Calculated properties

ZnGa2STe2Se (P1), +1.6% biaxial strain in the (100) plane / DFT-PBEsol (remark: doubtful) / mean electronic relative permittivity: 9.128 / long-wavelength refractive index (mean over directions): 3.021
CsCl-type FeSi, +2% biaxial strain in the (110) plane / DFT-HSE06 / theoretical band gap: 0.00 eV; vs observed: unstrained FeSi (cubic B20, P213): band gap 0.07 eV (single crystal, infrared reflectivity)
RbMoSO6 (P312) / DFT-PBEsol (remark: doubtful) / bulk modulus: 67 GPa
La2Pd2O3N (Fmmm) / DFT-PBEsol / bulk modulus: 158 GPa
Ga3Sb2As (P-1) / DFT-r2SCAN / mean distance from As to its 4 nearest neighbours: 2.525 Å
Mg2AgInS4 (I-42m) / DFT-PBEsol (remark: without LO-TO splitting) / top optical phonon: 343 cm-1
LuAlBr2Cl4 (P1) / HSE06+D3 / theoretical band gap: 5.49 eV
LaSc2F3At6 (Cm) / DFT (LDA) / energy of formation: -2.24 eV/atom
HfZrBr8 (P2) / MACE-MPA-0+D3(BJ) (machine-learned potential) / bulk modulus: 11 GPa
2H-Ag / DFT-HSE06 / lowest optical phonon at the zone centre (negative if imaginary): 69.84 cm⁻¹
ScInO3 (P63/mmc) / MACE-MPA-0 (machine-learned potential) / lowest optical phonon at the zone centre (negative if imaginary): -135.3 cm⁻¹
Zn3S2Te (I-4m2), -1.5% uniaxial strain along [001] / PET-OMat-S (machine-learned potential) / mean lattice thermal conductivity at 300 K: 8.984 W/(m K) / lattice thermal conductivity across the c axis at 300 K: 10.28 W/(m K) / mean lattice thermal conductivity at 300 K with a single isotope of each element: 9.330 W/(m K)
MgIr2Ga (P4/mmm), -1.5% biaxial strain in the (100) plane / DFT-PBEsol (remark: without LO-TO splitting) / top optical phonon: 383 cm-1
LaYO2 (R-3m) / DFT-r2SCAN / energy of formation: -3.14 eV/atom
BaMgGe (P4/nmm) / LAK / density of states within about 0.2 eV of the Fermi level: 0.080 states/eV per atom
ZrScRh10 (C2/m) / TM / density of states within about 0.4 eV of the Fermi level: 1.129 states/eV per atom